DFT results

Ba3NiO5 (space group I4/mcm) / r2SCAN+U / largest atomic moment 1.92 μB / magnetisation 0.30 T / size of the spin polarisation at Fermi level 100 % / lead of parallel spins over the best other order 23 meV per magnetic atom
scandium titanium arsenide Sc3TiAs4 (space group P4/mmm) / r²SCAN / volume 20 Å³ per atom
lead palladium chloride Pb2PdCl6 (space group P2_1/c) / HSE06+D3 / magnetic moment 0.0 μB per atom
potassium ruthenium tantalum oxide K2RuTaO6 (space group P4/mmm) / HSE / formation energy -1.9 eV per atom
MgBe3O4 (space group Pmn21) / r²SCAN / density 3.03 g/cm³ / energy above competing phases 77 meV/atom / cohesive energy 5.96 eV/atom
magnesium nickel oxide Mg2Ni3O5 (space group R-3m) / r²SCAN / volume 9 Å³ per atom
antifluorite dimagnesium carbide / DD-r2SCANH / excess of the least direct gap over the band gap by DD-r2SCANH 0.92 eV
CaCu5-type LaCo5 (space group P6/mmm) / the learned potential PET-OMATPES / height above the crystal of the lowest other structure found, in a learned potential at its own relaxed structures -14 meV per atom
ferrous chloride (space group C2/m) / r2SCAN+U+rVV10 / volume 22 Å³ per atom; vs measured: FeCl2 (R-3m): volume 21.91 Å³/atom (diffraction)
perovskite rubidium cobalt fluoride / PBEsol+U+V / d share of the valence-band top by PBEsol+U+V 49 % / mean U by linear response 7.23 eV / mean V to the ligands by linear response 1.26 eV
SrBaPI (space group R3m) / DD-RSH-CAM with spin-orbit coupling / theoretical excess of the least direct gap over the band gap by DD-RSH-CAM 0.03 eV
manganese nickel zinc antimonide Mn3Ni6Zn4Sb7 (space group R3) / r²SCAN / magnetic moment 0.6 μB per atom
sodium calcium titanium fluoride NaCaTiF6 (space group P-31c) / r²SCAN / volume 14 Å³ per atom
intermetallic LiPt (space group P-6m2) / GGA-PBE / theoretical band gap 0.0 eV
Cu2FeGeS4 (space group I-42m) / r²SCAN / density 4.33 g/cm³ / energy above competing phases -7 meV/atom / cohesive energy 3.99 eV/atom; vs measured: density 4.26 g/cm³ (tetragonal, X-ray density)
magnesium tantalum sulfide MgTa2S6 (space group C2/m) / HSE / theoretical band gap 0.5 eV
intermetallic TmCuAl (space group P-62m) / r²SCAN / bulk modulus 95 GPa
Co2B2O5 (space group C2) / r²SCAN / density 3.06 g/cm³ / energy above competing phases 155 meV/atom / cohesive energy 5.83 eV/atom
intermetallic Ni2Be5 (space group P6/mmm) / r²SCAN / shear modulus 98 GPa / Young's modulus 244 GPa
HfNb3Re4C2 (space group P4mm) / r²SCAN / magnetic moment 0.0 μB per atom
zirconium tantalum nitride ZrTa3N2 (space group Pc) / r²SCAN / formation energy -1.1 eV per atom
LiGeP (space group P3m1) / rev-vdW-DF2 / magnetic moment 0.0 μB per atom
Rh2TeBr4Cl (space group P-1) / r2SCAN+D4 / volume 25 Å³ per atom
rubidium potassium tin oxide RbK3SnO3 (space group P1) / r²SCAN / density 2.95 g/cm³ / energy above competing phases 59 meV/atom / cohesive energy 3.29 eV/atom